Calculations on the (010) surface of ScNi (Cmcm) (no spin) with DFT (r2SCAN) yield a surface energy σ of 1.2 J/m².
Calculations on beta-calcium chromite with DFT (r2SCAN) yield a bulk modulus B of 195 GPa. Measurements on it find a bulk modulus of 183 GPa (295 K, synchrotron X-ray diffraction to 16.2 GPa).
Calculations on B2BaLaN2Pd2 (P4/nmm) with DFT (r2SCAN) yield a net spin moment of 0.0 μB/atom.
With DFT (r2SCAN), we obtain for LiCu3ZnSi2S7 (Cc) an average volume per atom of 18 Å³ per atom.
Calculations on AuC3Nb4 (P6_3/mmc) with DFT (r2SCAN) yield a bulk modulus B of 243 GPa.
With DFT (PBEsol), we obtain for CsMgMnSbO6 (P-1) a net spin moment of 0.0 μB/atom.
Calculations on indium monoarsenide (R3m) with HSE06+D3 yield a theoretical Eg^dir of 0.64 eV, a theoretical band gap including spin-orbit coupling of 0.51 eV, a density of 5.77 g/cm3 and a formation energy with respect to competing phases of 7 meV per atom. In the lab, InAs (F-43m) shows a band gap of 0.36 eV. In the lab, InAs (cubic, F-43m) shows a density of 5.667 g/cm³ (300 K). In the lab, InAs (sphalerite, F-43m) shows a band gap of 0.36 eV (at Γ).
With hybrid DFT (HSE06), we obtain for BeLiN (Cmce) a theoretical Eg^dir of 3.88 eV.